Q: What does PBE+D4 give for trigonal Ga2SiTe [P3m1, no. 156] (remark: without LO-TO splitting)?
A: The highest Γ-point phonon frequency is 379 1/cm.

Task: estimate the PET-OMat-S+D3(BJ) (machine-learned potential) result for ZrSn3S8 [R-3m] (-0.75% biaxial strain in the (0001) plane) (remark: without LO-TO splitting).
Answer: highest Γ-point phonon frequency 328 1/cm

Q: What does MACE-MPA-0 (machine-learned potential) give for tetragonal Hf2Li2O5 [P4/mmm, no. 123] (remark: without LO-TO splitting)?
A: The highest Γ-point phonon frequency is 782 1/cm.

Q: What does LDA give for an atomically thin sheet of TlI (thallium iodide) (+6% biaxial strain in its plane) (remark: without LO-TO splitting)?
A: The highest Γ-point phonon frequency is 105 1/cm.

Q: What does SevenNet-l3i5 (machine-learned potential) give for orthorhombic CGe2O6 [C222, no. 21] (remark: without LO-TO splitting)?
A: The highest Γ-point phonon frequency is 1094 1/cm.

Task: estimate the PBE result for CuAu-ordered GaP0.5As0.5 (remark: without LO-TO splitting).
Answer: highest Γ-point phonon frequency 331 1/cm

Task: estimate the Stillinger-Weber (force field) result for wurtzite zinc sulfide [P63mc, no. 186] (+2.4% shear strain between [11-20] and [1-100]) (remark: without LO-TO splitting).
Answer: highest Γ-point phonon frequency 473 1/cm
In the lab, unstrained ZnS (F-43m) shows a highest zone-centre phonon of 278 cm⁻¹ (at 16 K, by Raman scattering).

Q: What does AM05 give for tetragonal SrTiO3 (strontium titanate) [P4mm, no. 99] (remark: without LO-TO splitting)?
A: The highest Γ-point phonon frequency is 544 1/cm.
In the lab, SrTiO3 (cubic perovskite, Pm-3m) shows a highest zone-centre phonon of 546.1 cm⁻¹ (single crystal, 300 K, FTIR reflectivity).

Q: What does AM05 give for hexagonal Ag5La [P6/mmm, no. 191] (remark: without LO-TO splitting)?
A: The highest Γ-point phonon frequency is 219 1/cm.

Task: estimate the PBE result for L12 trinickel silicide (remark: without LO-TO splitting).
Answer: highest Γ-point phonon frequency 321 1/cm

Task: estimate the PBEsol result for cubic indium phosphide [F-43m, no. 216] (remark: without LO-TO splitting).
Answer: highest Γ-point phonon frequency 296 1/cm
Experimentally, it has a highest zone-centre phonon of 308.2 cm⁻¹ (zincblende, 4.2 K, quoted from earlier work).

Q: What does SevenNet-0 (machine-learned potential) give for Ti2Ru4IrAl3 [P4mm] (remark: without LO-TO splitting)?
A: The highest Γ-point phonon frequency is 338 1/cm.

Q: What does SevenNet-0 (machine-learned potential) give for tetragonal AuI6K2Tl [P4/mmm, no. 123] (remark: without LO-TO splitting)?
A: The highest Γ-point phonon frequency is 160 1/cm.

Task: estimate the PET-OMat-S (machine-learned potential) result for trigonal CrN2Ta [P3m1, no. 156] (remark: without LO-TO splitting).
Answer: highest Γ-point phonon frequency 570 1/cm

Q: What does MACE-MPA-0 (machine-learned potential) give for orthorhombic GaIn3PSb3 [Pmm2, no. 25] (+1.5% biaxial strain in the (001) plane) (remark: without LO-TO splitting)?
A: The highest Γ-point phonon frequency is 274 1/cm.

Q: What does PBE+D3(BJ) give for trigonal Se (selenium) [P3121, no. 152] (+1.5% biaxial strain in the (0001) plane) (remark: without LO-TO splitting)?
A: The highest Γ-point phonon frequency is 206 1/cm.
In experiments on unstrained Se (chain-structured selenium, P3121), the highest zone-centre phonon is 236 cm⁻¹ (powder, Raman spectroscopy).

Q: What does PW91 give for an atomically thin sheet of PI3 (phosphorus triiodide) (remark: without LO-TO splitting)?
A: The highest Γ-point phonon frequency is 309 1/cm.

Q: What does PBEsol give for monoclinic AlGa2InO6 [Cm, no. 8] (remark: without LO-TO splitting)?
A: The highest Γ-point phonon frequency is 767 1/cm.

Q: What does PBEsol give for trigonal LiInSe2 (lithium indium diselenide) [P3m1, no. 156] (remark: without LO-TO splitting)?
A: The highest Γ-point phonon frequency is 400 1/cm.

Task: estimate the PET-OMat-S+D3(BJ) (machine-learned potential) result for Y6ScGaN8 [C2/m] (remark: without LO-TO splitting).
Answer: highest Γ-point phonon frequency 588 1/cm

Q: What does optB88-vdW give for rhombohedral HgSSeZn [R3m, no. 160] (at 1 GPa) (remark: without LO-TO splitting)?
A: The highest Γ-point phonon frequency is 290 1/cm.

Task: estimate the GFN1-xTB (tight binding) result for trigonal ordered Sn0.25Si0.75 [P3m1, no. 156] (+2.4% uniaxial strain along [1-100]) (remark: without LO-TO splitting).
Answer: highest Γ-point phonon frequency 445 1/cm

Q: What does GFN1-xTB (tight binding) give for orthorhombic AgCuHgI4 [P222, no. 16] (remark: without LO-TO splitting)?
A: The highest Γ-point phonon frequency is 177 1/cm.

Task: estimate the GFN1-xTB (tight binding) result for orthorhombic ordered Si0.5Sn0.5 [Pmma, no. 51] (-1.6% biaxial strain in the (001) plane) (remark: without LO-TO splitting).
Answer: highest Γ-point phonon frequency 478 1/cm

Task: estimate the MACE-MPA-0 (machine-learned potential) result for tetragonal BaBiFe2P [I4mm, no. 107] (remark: without LO-TO splitting).
Answer: highest Γ-point phonon frequency 371 1/cm

Q: What does PBEsol give for orthorhombic AgMo [Cmmm, no. 65] (+2.4% uniaxial strain along [100]) (remark: without LO-TO splitting)?
A: The highest Γ-point phonon frequency is 211 1/cm.

Q: What does r2SCAN give for hexagonal ordered Mg0.5Zn0.5 [P-6m2, no. 187] (+1.5% biaxial strain in the (0001) plane, other dimensions held) (remark: without LO-TO splitting)?
A: The highest Γ-point phonon frequency is 254 1/cm.

Task: estimate the PBE result for half-Heusler PdSbSc [F-43m, no. 216] (+1.5% biaxial strain in the (110) plane) (remark: without LO-TO splitting).
Answer: highest Γ-point phonon frequency 200 1/cm

Task: estimate the PET-OMat-S (machine-learned potential) result for HfTiO4 [Pc] (remark: without LO-TO splitting).
Answer: highest Γ-point phonon frequency 758 1/cm

Task: estimate the PBEsol+U result for rhombohedral AlInMgO4 [R3m, no. 160] (remark: without LO-TO splitting).
Answer: highest Γ-point phonon frequency 701 1/cm

Task: estimate the rev-vdW-DF2 result for hexagonal MoSe2Te2W [P-6m2, no. 187] (+2.4% biaxial strain in the (0001) plane, other dimensions held) (remark: without LO-TO splitting).
Answer: highest Γ-point phonon frequency 319 1/cm

Task: estimate the PET-MAD-S 1.6+D3(BJ) (machine-learned potential) result for monoclinic Al4As2PSb [Cm, no. 8] (remark: without LO-TO splitting).
Answer: highest Γ-point phonon frequency 413 1/cm